Simulation summary

DFT-r2SCAN gives the Ti<sub>5</sub>NbBi<sub>2</sub>(100) surface in No. 115 (Ti-terminated, with TiNbBi beneath and, on the other side, Ti<sub>2</sub>Bi-terminated, with Ti beneath) a γ<sub>avg</sub> of 1.52 J/m^2 and a mean direction-averaged surface stress (tensile positive) of 1.3 N/m.
DFT-HSE06 predicts that the tristrontium tungstate(001) surface in No. 14 (O-terminated, with O and SrW beneath, from the bulk band edges) has an electron affinity χ of 1.78 eV.
DFT-HSE06 gives Ga on Zr's site next to Y on Zr's site in monoclinic ZrO2 in P21/c (remark: shallow levels aren't counted) a lower limit of the stable charge-state range of -2 e.
DFT-r2SCAN predicts that the (001) surface of MgPd4Au3 in I4/mmm (ending in 2 Pd over MgAu) has a vacuum work function of 4.95 eV.
DFT-r2SCAN gives the Zr<sub>5</sub>Te<sub>4</sub>(310) surface in No. 87 (terminated by Te (out of ZrTe), with Zr, Te, Zr (out of ZrTe) and Zr beneath) a displacement of surface tellurium atoms away from the middle of the slab of -0.01 Å.
r2SCAN+U gives orthorhombic LaFeO3 in Pnma a cell volume per atom of 12.2 Å³/atom. Measurements on it find a volume of 12.11 Å³/atom (diffraction).
r2SCAN+rVV10 with HSE06 band edges predicts that antisite Te on the Cd sublattice (TeCd) in cadmium telluromolybdate in No. 113 (in the growth that favours it most) (remark: further charges may be stable) has a defect formation energy at the valence band maximum (q = +4) of -7.13 eV, a defect formation energy at the valence band maximum (q = +3) of -5.01 eV and a defect formation energy at the valence band maximum (q = +2) of -4.06 eV.
DFT-r2SCAN gives the AgAsSe(001) surface in No. 4 (Ag-terminated, with Se beneath) an azimuthally averaged tensile surface stress of 0.6 N/m.